Simulation summary

PET-OMat-S+D3(BJ) (machine-learned potential) gives RbCdSbBr5Cl (P1, triclinic) a ΔH_f of -1.26 eV per atom. HSE06 predicts that In4BP3Sb2 (Cm, monoclinic) has a ΔH_f of -0.12 eV per atom. r2SCAN predicts that LiLaSe2 (P-3m1) has a ΔH_f of -1.92 eV per atom. LDA gives BaSb (P-6m2, hexagonal) a ΔH_f of -0.99 eV per atom. OFR2 gives TiTa3Nb2C3 (P3m1, trigonal) a ΔH_f of -0.66 eV per atom. r2SCAN gives B5N4P (I-4, tetragonal) a ΔH_f of -0.81 eV per atom. PBEsol gives Al2Se5 (I4/m, tetragonal) a ΔH_f of -0.56 eV per atom. HSE06 gives ordered TaGe0.25Sn0.75 (Cmmm, orthorhombic) a ΔH_f of 0.19 eV per atom. SCAN gives ordered CdS0.75Te0.25 (P-4m2, tetragonal) (remark: doubtful: it includes the strain energy of another functional's geometry) a ΔH_f of -0.67 eV per atom. PET-OMat-S (machine-learned potential) gives In4Al2AsSb5 (P3m1, trigonal) a ΔH_f of -0.13 eV per atom. OFR2 gives HfIn2Zn (I-4m2, tetragonal) a ΔH_f of -0.07 eV per atom. HSE06 predicts that Mg2SnSiP4 (I-4) has a ΔH_f of -0.44 eV per atom. r2SCAN+D3(BJ) gives YGa4AlN6 (P3m1, trigonal) a ΔH_f of -0.91 eV per atom. RPA@r2SCAN gives WCuAl2 (I4/mmm, tetragonal) a ΔH_f of 0.03 eV per atom. r2SCAN predicts that ordered Sr2ZnSb0.5As0.5Bi (Cm, monoclinic) has a ΔH_f of -0.96 eV per atom. LDA gives Co2NiZnN (P4/mmm, tetragonal) (remark: doubtful: it includes the strain energy of another functional's geometry) a ΔH_f of -0.25 eV per atom. LDA gives PbCdSe2 (R-3m) (remark: doubtful: it includes the strain energy of another functional's geometry) a ΔH_f of -0.46 eV per atom. r2SCAN predicts that BaZnOS (barium zinc oxysulfide) (P63mc, hexagonal) has a ΔH_f of -2.00 eV per atom. r2SCAN gives Ga2AlP3 (C2221, orthorhombic) a ΔH_f of -0.60 eV per atom. MS2 predicts that InAl2AsP2 (P3m1, trigonal) (remark: doubtful: it includes the strain energy of another functional's geometry) has a ΔH_f of -0.53 eV per atom. r2SCAN gives Zr5Hg (P4/mmm, tetragonal) a ΔH_f of -0.08 eV per atom. As measured, WSe2 (P63/mmc) has a formation enthalpy of -185.3 kJ/mol (298 K). r2SCAN gives WSe2 (tungsten diselenide) (P42/mnm, tetragonal) a ΔH_f of -0.12 eV per atom. LDA gives YSn3Sb4 (Pm-3m, cubic) a ΔH_f of -0.24 eV per atom. HSE06 predicts that LuZr3N4 (Cmmm, orthorhombic) (remark: doubtful: it includes the strain energy of another functional's geometry) has a ΔH_f of -1.86 eV per atom.